As measured, Cs2HgSe2 (Pbam) has an optical gap of 3.0 eV (at an unstated temperature, by diffuse reflectance, on a powder). Within SOGGA11, tetragonal Cs₂HgSe₂ [I4/mmm] is found to have a computed bandgap of 2.4 eV. Within LDA, monoclinic AuSnAs [C2] is found to have a computed bandgap of 0.0 eV. Within HSE06, tetragonal LaCdAsO [P4/nmm] is found to have a computed bandgap of 1.8 eV. Within optB88-vdW, orthorhombic LuO₃ [Cmcm] ((001) biaxial strain, ε = +1%) is found to have a computed bandgap of 0.0 eV. Within HSE06, Mg3Cu2 [P-3m1] is found to have a computed bandgap of 0.0 eV. cubic ZnPdNiIn [F4̄3m] was studied in PBEsol, where its computed bandgap equals 0.0 eV. tetragonal Cs₃KSe₂ [P4̄m2] was studied in HSE06, where its computed bandgap equals 2.5 eV. Within HISS, CrAl3 [I4/mmm] (remark: not the ground state) is found to have a computed bandgap of 0.0 eV. monoclinic LiH₂N [Cm] was studied in PBEsol+D3, where its computed bandgap equals 2.5 eV. tetragonal Ga₄NAs₂Sb [I4̄] was studied in HSE06, where its computed bandgap equals 0.4 eV. YLu2F3Br6 [C2/m] was studied in LDA, where its computed bandgap equals 3.4 eV. Within r2SCAN+SOC, hexagonal Pt₂B [P6₃/mmc] ((0001) biaxial strain, ε = +2.25%) is found to have a computed bandgap of 0.0 eV. orthorhombic Cd₂AlNO₂ [Cmc2₁] was studied in HSE06, where its computed bandgap equals 2.0 eV. Within HSE12s, tetragonal Be₂SSe [P4̄m2] is found to have a computed bandgap of 3.4 eV. Within HSE06, orthorhombic Hf₂V₂C₃N [Pmmm] (lattice parameters set to Hf₂Ta₂C₃N values) is found to have a computed bandgap of 0.0 eV. Within LDA, monoclinic W₇Ag [C2/m] is found to have a computed bandgap of 0.0 eV.